Simulation summary

Q: What does DFT (PBEsol) give for Ni2Ge (space group P-62m) (+1% biaxial strain in the (0001) plane)?
A: The density of states within about 0.2 eV of the Fermi level is 0.446 states/eV per atom, the energy relative to the unstrained cell is 1.860 meV/atom and the mean in-plane stress, positive in tension is 2.034 GPa.

Task: estimate the LAK result for D019 Ti₃Sn.
Answer: density of states within about 0.2 eV of the Fermi level 0.994 states/eV per atom

Q: What does optPBE-vdW give for MgCoCuZn (space group Pmmm)?
A: The energy of formation is -0.03 eV per atom.

Q: What does DFT (PBEsol) give for Ti₂PtNiSi₂ (space group R3m)?
A: The elastic constant C13 is 108.8 GPa, the elastic constant C33 is 310.6 GPa, the elastic constant C44 is 79.38 GPa, the median energy of the optical transitions is 2.663 eV, the Poisson's ratio (Hill average) is 0.294 and the longitudinal speed of sound in a polycrystal is 6.224 km/s.

Task: estimate the DFT (PBEsol) result for AuSn₄InSb₄ (space group P2) (at 1.5 GPa).
Answer: volume 25.8 Å³ per atom

Task: estimate the HSE06 hybrid DFT result for Sr2Pb4O4BrCl3 (space group P1) (-2% biaxial strain in the (001) plane).
Answer: computed smallest direct gap 3.321 eV

Task: estimate the SevenNet-0 (machine-learned potential) result for Ag₇Tl (space group Fm3̄m).
Answer: shear modulus (Hill average) 13.09 GPa, Young's modulus (Hill average) 37.15 GPa, elastic constant C11 90.26 GPa, elastic constant C12 70.40 GPa, elastic constant C44 15.74 GPa and Poisson's ratio (Hill average) 0.420

Task: estimate the optPBE-vdW result for ZnAl₂SnN₄ (space group I4̄2m) (remark: without LO-TO splitting).
Answer: top optical phonon 649 cm⁻¹

Q: What does EAM (force field) give for FePd₂Ni (space group P2/m)?
A: The volume is 13.2 Å³ per atom.

Task: estimate the HSE06 hybrid DFT result for Bi₂SO₆ (space group Cmce).
Answer: computed band gap 2.26 eV

Q: What does DFT (PBEsol) give for Cd₂HgO₃ (space group Imm2)?
A: The energy of formation is -0.75 eV per atom.

Q: What does PET-MAD-S 1.6 (machine-learned potential) give for Sb2Se3 (space group R-3m) (at 2 GPa)?
A: The volume is 24.3 Å³ per atom.
In the lab, Sb2Se3 (Pnma) at ambient pressure shows a volume of 26.92 Å³/atom (diffraction).

Task: estimate the DFT (PBEsol) result for Mg₃MnO₄ (space group Pmmm) (+1.6% biaxial strain in the (010) plane).
Answer: largest spin moment on one atom 4.327 μB, magnetocrystalline anisotropy (positive for an easy axis) 0.004 meV/atom, magnetocrystalline anisotropy per volume (positive for an easy axis) 0.069 MJ/m³, orbital moment of the most magnetic element -0.001 μB, energy relative to the unstrained cell 3.935 meV/atom and mean in-plane stress, positive in tension 4.174 GPa

Q: What does evGW0@r²SCAN give for BaCaTi2O6 (space group Pmm2) (on the lattice of BaSrTi2O6)?
A: The computed band gap is 4.45 eV.

Q: What does M08-SO give for ordered Zr₀.₅Ti₀.₅S₂ (space group P2/m)?
A: The computed band gap is 3.45 eV.

Task: estimate the r2SCAN meta-GGA result for BeHgZn₂Se₄ (space group R3m) (+1% uniaxial strain along [0001]).
Answer: hole mass (harmonic mean over directions) 0.310 m_e, energy relative to the unstrained cell 0.764 meV/atom and uniaxial stress, positive in tension 1.097 GPa